Simulation summary

* CsKH2F4 in I422, +0.8% biaxial strain in the (001) plane: HSE06@PBE calculated energy band gap 8.64 eV
* γ-silicon nitride in Fd-3m, +0.75% biaxial strain in the (001) plane: HSE06@PBE calculated energy band gap 4.59 eV; vs measured: unstrained Si3N4 (cubic spinel, Fd-3m): band gap = 4.8 eV (powder, soft X-ray absorption and emission spectroscopy)
* CrNb3S6 in P6_322, spins ferromagnetic: DFT-PBEsol calculated energy band gap 0.00 eV
* Bi5SbSe4Te5 in P3m1: HSE06@PBE calculated energy band gap 0.75 eV
* Ni6SiGe2 in P-6, on the lattice of Pd6SiGe2: DFT-PBEsol calculated energy band gap 0.00 eV
* SrBiS2F in P4/nmm: HSE06@PBE calculated energy band gap 1.25 eV; vs measured: band gap = 1.07 eV (tetragonal layered, powder, optical absorption)
* WVS2Se2 in P3m1, +3% biaxial strain in the (0001) plane: DFT (LDA) calculated energy band gap 0.00 eV
* ordered ZnS0.75Se0.25 in P3m1: HSE06@PBE calculated energy band gap 2.77 eV